GaAl4As5 (space group R3m) was studied in DFT-r2SCAN, where its V/N equals 22.9 Å³/atom.

delafossite CuAlO2 (space group R-3m) (+0.5% biaxial strain in the (10-10) plane) was studied in DFT-r2SCAN, where its V/N equals 10.0 Å³/atom. Experiment gives unstrained CuAlO2 (R-3m) a volume of 10.04 Å³/atom (diffraction).